Computed values

Task: estimate the GFN1-xTB (tight binding) result for Si2GeSn [P-4m2] (remark: without LO-TO splitting).
Answer: ω_max(Γ) 351 1/cm

Task: estimate the LDA result for cubic K3Sb (at a pressure of 4 GPa) (remark: without LO-TO splitting).
Answer: ω_max(Γ) 150 1/cm

Q: What does MACE-MPA-0 (machine-learned potential) give for YPdTlO4 [I4mm] (remark: without LO-TO splitting)?
A: The ω_max(Γ) is 603 1/cm.

Task: estimate the PBE+D3(BJ) result for ceria (CeO2) [Fm-3m] (under uniaxial strain of -2% in the [110] direction) (remark: without LO-TO splitting).
Answer: ω_max(Γ) 425 1/cm
Measurements on unstrained CeO2 (cubic fluorite, Fm-3m) find a highest zone-centre phonon of 464 cm⁻¹ (ceramic, 300 K, Raman scattering).